With vdW-DF-C09, we obtain for InScO3 (Pm-3m) (remark: doubtful: it includes the strain energy of another functional's geometry) an energy of formation of -2.10 eV per atom. Measurements on H4ScNF4 (phase not stated) find a formation enthalpy of -2163 kJ/mol (298 K). With r²SCAN+rVV10, we obtain for tetragonal H4ScNF4 (I4/mcm) (remark: doubtful: it includes the strain energy of another functional's geometry) an energy of formation of -2.28 eV per atom. Calculations on orthorhombic ZnCd3S2Se2 (Cmm2) with DFT-PBEsol yield an energy of formation of -0.61 eV per atom. Calculations on NaCuTaNbO6 (R3) with optB86b-vdW (remark: doubtful: it includes the strain energy of another functional's geometry) yield an energy of formation of -2.44 eV per atom. Calculations on trigonal In4TeSe2S (P3m1) (P3m1 atomic arrangement with 12% mixed pairs) with r²SCAN+D3(BJ)-ATM (remark: doubtful: it includes the strain energy of another functional's geometry) yield an energy of formation of -0.61 eV per atom. Calculations on Cd3HgS4 (P3m1) with DFT-r2SCAN yield an energy of formation of -0.65 eV per atom. With PW91, we obtain for orthorhombic Hf2LaKO6 (Amm2) (remark: doubtful: it includes the strain energy of another functional's geometry) an energy of formation of -3.28 eV per atom. Experiment gives CuSbSe2 (Pnma) a formation enthalpy of -98.49 kJ/mol (powder, 298 K, EMF). With PET-OMat-S (machine-learned potential), we obtain for CuSbSe2 (P3m1) an energy of formation of -0.02 eV per atom. Calculations on AsGaS2Te (Imm2) with DFT (LDA) (remark: doubtful: it includes the strain energy of another functional's geometry) yield an energy of formation of -0.21 eV per atom. Calculations on tetragonal Sn2ZrPb3O9 (P4/mmm) with DFT-PBEsol yield an energy of formation of -1.82 eV per atom. With DFT (LDA), we obtain for rhombohedral ordered Zr0.5Ti0.5C (R-3m) an energy of formation of -0.88 eV per atom. With rev-vdW-DF2, we obtain for hexagonal RuBNP (P-6m2) an energy of formation of 0.33 eV per atom.